Calculated properties

hexagonal C2 Se1 Sn1 Ta4 in P-6m2 (uniaxially strained by +1.5% along [1-100]) was studied in PET-MAD-S 1.6 (machine-learned potential), where its volume per atom equals 15 Å³ per atom. hexagonal aluminum diboride (AlB2) in P6/mmm (uniaxially strained by -1% along [1-100]) was studied in r2SCAN, where its volume per atom equals 8 Å³ per atom. Co2Pt2PdNi in P4mm (+1.5% biaxial strain in the (001) plane) was studied in EAM (force field), where its volume per atom equals 13 Å³ per atom. LaLuV2O8 in I-4m2 (-1.6% biaxial strain in the (100) plane) was studied in PBEsol, where its volume per atom equals 13 Å³ per atom. Within MACE-MPA-0 (machine-learned potential), hexagonal C2 Nb1 V1 in P-6m2 (under 5 GPa pressure) (remark: doubtful: it relaxed to a cell whose proportions differ from the given one's by over 8%) is found to have a volume per atom of 10 Å³ per atom. Within r2SCAN, orthorhombic potassium aluminate (biaxially strained by -1.6% in the (001) plane) is found to have a volume per atom of 14 Å³ per atom. Experiment gives unstrained KAlO2 (Pbca) a volume of 14.35 Å³/atom (300 K, diffraction). Within HSE06+D3, triclinic C8H10N2O6 in P1 is found to have a volume per atom of 9 Å³ per atom. Measurements on it find a volume of 9.63 Å³/atom (293 K, diffraction). orthorhombic Ru1 Si1 Ti1 in Pnma (biaxially strained by -3% in the (001) plane) was studied in CHGNet 0.3.0 (machine-learned potential), where its volume per atom equals 14 Å³ per atom. In experiments on unstrained Ru1 Si1 Ti1 (Ima2), the volume is 14.16 Å³/atom (diffraction). cubic Co3 Fe12 Ni1 in Pm-3m was studied in PET-OMat-S (machine-learned potential), where its volume per atom equals 11 Å³ per atom. B20 PtAl was studied in HSE06, where its volume per atom equals 14 Å³ per atom. Cd7S2SeTe4 in R3m was studied in SevenNet-l3i5 (machine-learned potential), where its volume per atom equals 26 Å³ per atom. Within HSE06+D3, triclinic C14H14N4O4 in P-1 (biaxially strained by +4.5% in the (100) plane) is found to have a volume per atom of 10 Å³ per atom. Experiment gives unstrained C14H14N4O4 (P-1) a volume of 9.93 Å³/atom (298 K, diffraction). tetragonal Cu1 Ga2 Te4 Tl1 in I-42m was studied in PET-OMat-S (machine-learned potential), where its volume per atom equals 34 Å³ per atom. Pr2HfN2S2 in I4/mmm was studied in PBEsol, where its volume per atom equals 18 Å³ per atom. Within PBEsol, monoclinic Bi1 Br1 Cl1 O4 Sb1 Sr2 in Pm is found to have a volume per atom of 22 Å³ per atom. orthorhombic Mo1 O8 Ta2 in Cmmm was studied in r2SCAN, where its volume per atom equals 14 Å³ per atom. Within PET-OMat-S (machine-learned potential), trigonal In1 Mg2 Y3 in P-3m1 is found to have a volume per atom of 27 Å³ per atom. CaAl2As2 in R-3m was studied in r²SCAN-L, where its volume per atom equals 23 Å³ per atom. Within PBEsol, CrAg3 in I4/mmm is found to have a volume per atom of 16 Å³ per atom. YGeTaO6 in P312 was studied in PBEsol, where its volume per atom equals 12 Å³ per atom. Within PET-MAD-S 1.6 (machine-learned potential), monoclinic Cd2 Hg2 S3 Se1 in Pm (biaxially strained by -1.5% in the (010) plane) is found to have a volume per atom of 26 Å³ per atom. cubic Ga1 Li2 Rh1 in F-43m (biaxially strained by -1.2% in the (001) plane) was studied in rev-vdW-DF2, where its volume per atom equals 13 Å³ per atom. When unstrained Ga1 Li2 Rh1 (F-43m) is measured, the volume is 13.72 Å³/atom (diffraction). Within r²SCAN+D3(BJ), triclinic C28 F14 S2 in P-1 is found to have a volume per atom of 12 Å³ per atom. Within BLYP+U, monoclinic Cr2 Mg2 O7 in C2/m (spin-parallel state) is found to have a volume per atom of 13 Å³ per atom.